Computed values

We ran r2SCAN on Ti<sub>2</sub>Ta<sub>2</sub>AlC<sub>3</sub> [No. 186] and found that its enthalpy of formation is -0.8 eV per atom.

We ran rev-vdW-DF2 on Cs<sub>3</sub>Li<sub>2</sub>GeAsP<sub>2</sub> [No. 21] and found that its enthalpy of formation is -0.5 eV per atom.

When Ti3VReNiO [I41md] is calculated with r2SCAN, the enthalpy of formation is -1.1 eV per atom.

We ran r2SCAN on SrIn2Pb4 [P-1] and found that its enthalpy of formation is -0.2 eV per atom.

We ran r2SCAN+rVV10 on KNO3 [R-3c] and found that its enthalpy of formation is -1.1 eV per atom. Experimentally, KNO3 (Pnma) has a formation enthalpy of -494.5 kJ/mol (298.15 K, National Bureau of Standards evaluation of thermochemical measurements).

When Nb6Si5 [Ccce] is calculated with r2SCAN, the enthalpy of formation is -0.5 eV per atom.

We ran HSE06 on CaC2-type BaO<sub>2</sub> and found that its enthalpy of formation is -1.9 eV per atom. Measurements on it find a formation enthalpy of -151.9 kcal/mol, or -2.196 eV/atom (single crystal, 298 K).

We ran r2SCAN on Ca<sub>6</sub>Ni<sub>16</sub>Si<sub>7</sub> [No. 160] and found that its enthalpy of formation is -0.5 eV per atom.

We ran r2SCAN+rVV10 on Na<sub>7</sub>AgSi<sub>8</sub>O<sub>8</sub>N<sub>8</sub> [No. 1] and found that its enthalpy of formation is -1.9 eV per atom.

When Sc4SbTe3 [I4/mmm] is calculated with r2SCAN+rVV10, the enthalpy of formation is -1.3 eV per atom.

We ran r2SCAN+U on LuTiO3 [Pnma] and found that its enthalpy of formation is -3.6 eV per atom.

When Ta<sub>7</sub>V<sub>7</sub>MoO<sub>37</sub>(TeO<sub>3</sub>) [No. 8] is calculated with r2SCANh, the enthalpy of formation is -2.7 eV per atom.

We ran r2SCAN on NaTaPd6 [P4/mmm] and found that its enthalpy of formation is -0.3 eV per atom.

When Ba<sub>2</sub>Sr<sub>2</sub>O(O<sub>2</sub>)<sub>3</sub> [No. 51] is calculated with r2SCAN+rVV10, the enthalpy of formation is -2.3 eV per atom.

We ran HSEsol on In<sub>8</sub>Ga<sub>3</sub>AlAs<sub>12</sub> [No. 82] and found that its enthalpy of formation is -0.4 eV per atom.

When Ba4Sr4Ca4H5F19 [P-42m] is calculated with HSE06, the enthalpy of formation is -3.3 eV per atom.

We ran r2SCAN+U on Co<sub>2</sub>(SeO<sub>3</sub>)F<sub>2</sub> [No. 62] and found that its enthalpy of formation is -1.6 eV per atom.

When olivine-type BeAl<sub>2</sub>O<sub>4</sub> is calculated with r2SCAN+U, the enthalpy of formation is -3.3 eV per atom. Experimentally, BeAl2O4 (Pnma) has a formation enthalpy of -2300.8 kJ/mol, or -3.4066 eV/atom (chrysoberyl, 298.15 K).

We ran r2SCAN+U on Li<sub>2</sub>PbW<sub>3</sub>O<sub>12</sub> [No. 13] and found that its enthalpy of formation is -2.1 eV per atom.

When Mg2PtGa3 [P63/mmc] (no spin) is calculated with r2SCAN, the enthalpy of formation is -0.5 eV per atom.

When Na<sub>3</sub>Sr<sub>2</sub>TaO<sub>6</sub> [No. 12] is calculated with r2SCAN, the enthalpy of formation is -2.7 eV per atom.

When In<sub>2</sub>SiO<sub>5</sub> [No. 58] is calculated with r2SCAN, the enthalpy of formation is -2.2 eV per atom.

We ran r2SCAN on Mo<sub>4</sub>N<sub>5</sub> [No. 12] and found that its enthalpy of formation is -0.5 eV per atom.

When Ba<sub>2</sub>TaGaAs<sub>4</sub> [No. 82] is calculated with HSE06, the enthalpy of formation is -0.7 eV per atom.

When cinnabar-type HgTe is calculated with r2SCAN+rVV10, the enthalpy of formation is -0.2 eV per atom. Measurements on HgTe (F-43m) find a formation enthalpy of -7.6 kcal/mol (298 K).

When Cu3TaTe4 [P-43m] is calculated with r2SCAN+rVV10, the enthalpy of formation is -0.3 eV per atom.

When CsPt<sub>4</sub>Te<sub>2</sub> [No. 65] is calculated with r2SCAN, the enthalpy of formation is -0.3 eV per atom.

We ran r2SCAN+rVV10 on Y3AsSe3 [Pm-3m] and found that its enthalpy of formation is -2.0 eV per atom.

We ran r2SCAN+U+rVV10 on CoAl<sub>2</sub>O<sub>4</sub> spinel and found that its enthalpy of formation is -2.8 eV per atom. Experimentally, it has a formation enthalpy of -1947 kJ/mol, or -2.8829 eV/atom (298 K).

When SrLaIr<sub>4</sub> [No. 166] is calculated with r2SCAN, the enthalpy of formation is -0.6 eV per atom.

When Y<sub>2</sub>ScNbO<sub>7</sub> [No. 74] is calculated with r2SCAN, the enthalpy of formation is -3.6 eV per atom.

We ran r2SCAN0 on Mg<sub>16</sub>ThSi<sub>7</sub>O<sub>32</sub> [No. 121] and found that its enthalpy of formation is -3.1 eV per atom.